Computed values

HSE06+D3 run on SnTeS4 (P2/m, monoclinic), 2D sheet, N = 4 layers finished: calculated bandgap energy = 1.4 eV
PBEsol+U run on HgZnS2 (Pmc21) finished: calculated bandgap energy = 0.5 eV
hybrid DFT (HSE06) run on In4Bi (C2/m, monoclinic), (0 0 1) surface plane, 16.5 Å thick finished: calculated bandgap energy = 0.0 eV
DFT (r2SCAN) run on Ca3Pt4Si2 (C2/m, monoclinic), (0 1 0) surface plane, 8.5 Å thick finished: calculated bandgap energy = 0.0 eV
hybrid DFT (HSE06) run on ordered Cd0.5Hg0.5S0.5Se0.5 (Pmn2_1, orthorhombic), (1 0 0) surface plane, 6.3 Å thick finished: calculated bandgap energy = 2.3 eV
hybrid DFT (HSE06) run on Co6GaAl5 (Cmmm) finished: calculated bandgap energy = 0.0 eV
hybrid DFT (HSE06) run on ordered Cd0.5Zn0.5S (P-4m2, tetragonal), (1 0 0) surface plane, 17.7 Å thick finished: calculated bandgap energy = 2.7 eV
sX-LDA run on MoSTe (Pmmn, orthorhombic), 2D sheet, 1L finished: calculated bandgap energy = 1.4 eV
rev-vdW-DF2 run on MgPd6Ga8 (R-3, rhombohedral) finished: calculated bandgap energy = 0.0 eV
HSE12s run on SrCa3Zn (Cm) finished: calculated bandgap energy = 0.0 eV
AM05 run on Ba4AgP (P2/m, monoclinic) finished: calculated bandgap energy = 0.0 eV
DFT (r2SCAN) run on MoNiCu (P-6m2), (11-20) surface, 10.2 Å film finished: calculated bandgap energy = 0.0 eV
r²SCAN+D3(BJ) run on CdAs2 (P41212), (001) surface, 15.4 Å film finished: calculated bandgap energy = 1.4 eV [measured: bulk CdAs2 (tetragonal, I4122): band gap 1.0 eV]
HSEsol run on Ge2Si5C (Cm, monoclinic), (0 1 0) surface plane, 7.3 Å thick finished: calculated bandgap energy = 0.8 eV
HISS run on Co4Ni5 (I4/mmm), (001) surface, 5.2 Å film finished: calculated bandgap energy = 0.0 eV
hybrid DFT (HSE06) run on LiBaSr3Bi3O12 (R-3m, rhombohedral) finished: calculated bandgap energy = 2.2 eV
r²SCAN+rVV10 run on Pb2CdO2Cl2 (C2/m, monoclinic) finished: calculated bandgap energy = 2.7 eV
DFT (r2SCAN) run on Ca2Ag3AuGe2S4Se4 (P2) finished: calculated bandgap energy = 0.8 eV
hybrid DFT (HSE06) run on Ru2NiCu (P4/mmm, tetragonal), (1 1 0) surface plane, 7.2 Å thick finished: calculated bandgap energy = 0.0 eV
DFT (r2SCAN) run on Y3ScIn4 (P4/mmm, tetragonal), (1 1 0) surface plane, 5.1 Å thick finished: calculated bandgap energy = 0.0 eV
hybrid DFT (HSE06) run on Cs2MoOCl5 (I4mm, tetragonal), (1 0 0) surface plane, 7.2 Å thick finished: calculated bandgap energy = 2.9 eV
HSEsol run on dibarium silicide (Pnma, orthorhombic) finished: calculated bandgap energy = 0.3 eV
HSE12 run on Ru2PdNiSi4 (Pm, monoclinic) finished: calculated bandgap energy = 0.0 eV
HISS run on K6AsBi (P-6m2) finished: calculated bandgap energy = 0.7 eV
DFT (r2SCAN) run on ytterbium dodecaboride (Fm-3m, cubic), (0 0 1) surface plane, 11.2 Å thick finished: calculated bandgap energy = 0.0 eV [measured: bulk YbB12 (cubic UB12-type, Fm-3m): band gap 0.01 eV (high-resolution photoemission spectroscopy)]
hybrid DFT (HSE06) run on TiCu2Ga (Fm-3m, cubic), (1 1 0) surface plane, 4.2 Å thick finished: calculated bandgap energy = 0.0 eV
HISS run on potassium hexafluoroiridate(V), slab cut parallel to the (11-20) plane, thickness: approx. 8 Å, indexing: ordered cell, substitution: Br for outermost F (remark: doubtful: the cells may be in different spin or electronic states, so their differences needn't come from the stated change) finished: calculated bandgap energy = 1.0 eV
HSE06@PBE run on hafnium germanate (Cmmm, orthorhombic) finished: calculated bandgap energy = 3.4 eV
DFT (r2SCAN) run on Co2PtNi4 (Imm2, orthorhombic), (0 1 0) surface plane, 3.5 Å thick finished: calculated bandgap energy = 0.0 eV
HSE03 run on CaBi2O4 (C2/m, monoclinic), (0 0 1) surface plane, 12.2 Å thick finished: calculated bandgap energy = 3.0 eV
DFT-PBEsol run on Sc4Zr5 (I4/mmm), (101) surface, 8.1 Å film finished: calculated bandgap energy = 0.0 eV
mBEEF run on lithium orthotantalate (C2/m, monoclinic), (0 1 0) surface plane, 6.1 Å thick finished: calculated bandgap energy = 4.9 eV [measured: bulk Li3TaO4 (alloy, Fm-3m): band gap 4.65 eV]